Simulation summary

CaZnHf2O4F4 (Cm); DFT (PBE); volume 12.0 Å³ per atom
Y2O3 (yttria) (R-3c, No. 167); r2SCAN meta-GGA; volume 14.6 Å³ per atom [observed: Y2O3 (Ia-3): volume = 14.87 Å³/atom (diffraction)]
chalcopyrite BeSiAs2 (I-42d); MACE-MPA-0 (machine-learned potential); volume 19.4 Å³ per atom
Zr2PbSiO8 (I-4m2); MACE-MPA-0+D3(BJ) (machine-learned potential); volume 12.7 Å³ per atom
LiAlC (F-43m, No. 216); r²SCAN+D3(BJ); volume 9.7 Å³ per atom
B20 PtAl (P213, No. 198); DFT (PBEsol); volume 14.4 Å³ per atom
LaRu2P2 (I4/mmm, No. 139); DFT (PBE); volume 17.8 Å³ per atom
Cs2LiGaH4F2 (C2/m); r2SCAN meta-GGA; volume 16.4 Å³ per atom
SrCa5 (C2/m, No. 12); r2SCAN meta-GGA; volume 45.2 Å³ per atom
HfZrO4 (HZO) (Pc, No. 7); MACE-MPA-0 (machine-learned potential); volume 11.5 Å³ per atom
clinoenstatite-type magnesium metagermanate; PET-MAD-S 1.6 (machine-learned potential); volume 10.9 Å³ per atom [observed: volume = 10.88 Å³/atom (293 K, diffraction)]
HfSSe (P3m1, No. 156); MACE-MPA-0+D3(BJ) (machine-learned potential); volume 22.7 Å³ per atom
Si2GeC (P-4m2, No. 115); GFN1-xTB (tight binding); volume 16.3 Å³ per atom
CoSnO3 (R3c); rigid-ion Morse (force field) (remark: not the ground state); volume 11.2 Å³ per atom
zinc-blende AlP (F-43m); MACE-MPA-0 (machine-learned potential); volume 20.7 Å³ per atom
t-barium tetrafluorostannate; PBE+D3(BJ); volume 17.5 Å³ per atom
orthorhombic zinc silicon nitride; r2SCAN meta-GGA; volume 10.3 Å³ per atom
monoclinic HfO2 (P21/c); PET-OMat-S (machine-learned potential); volume 11.7 Å³ per atom [observed: volume = 11.53 Å³/atom (diffraction)]
A15 triniobium tin (Pm-3n, No. 223); r2SCAN meta-GGA; volume 18.6 Å³ per atom [observed: volume = 18.42 Å³/atom (diffraction)]
Cd2SSe (R3m, No. 160); DFT (PBE); volume 27.9 Å³ per atom
tetragonal platinum(II) sulfide; SevenNet-l3i5 (machine-learned potential); volume 19.1 Å³ per atom [observed: volume = 18.36 Å³/atom (diffraction)]
2H-SnS2 (P-3m1); MACE-MPA-0+D3(BJ) (machine-learned potential); volume 22.2 Å³ per atom
Pd4Ni2Ge3 (Amm2, No. 38); optB88-vdW; volume 14.6 Å³ per atom
K4ZnAs2 (R-3m, No. 166); DFT (PBEsol); volume 35.2 Å³ per atom [observed: volume = 36.67 Å³/atom (293 K, diffraction)]
LaTaO4 (lanthanum tantalate) (P2/c, No. 13); MACE-MPA-0 (machine-learned potential); volume 14.1 Å³ per atom [observed: LaTaO4 (Cmc21): volume = 13.61 Å³/atom (diffraction)]
zinc-blende SiGe; optB88-vdW; volume 21.9 Å³ per atom
PbMg5S2Se4 (Cm, No. 8); DFT (PBEsol); volume 26.6 Å³ per atom
Ta2Nb2MoWP6 (Amm2, No. 38); r2SCAN meta-GGA; volume 15.4 Å³ per atom
InGaN2 (R-3m, No. 166); MACE-MPA-0+D3(BJ) (machine-learned potential); volume 11.0 Å³ per atom
brannerite-type CdV2O6 (C2/m); DFT (PBEsol); volume 11.8 Å³ per atom [observed: volume = 12.01 Å³/atom (diffraction)]
delta-gallium selenide (P63mc, No. 186); PBEsol+D3(BJ); volume 23.2 Å³ per atom [observed: volume = 24.41 Å³/atom (diffraction)]
Sn2Ge4SeSTe4 (Pm, No. 6); PET-MAD-S 1.6 (machine-learned potential); volume 27.9 Å³ per atom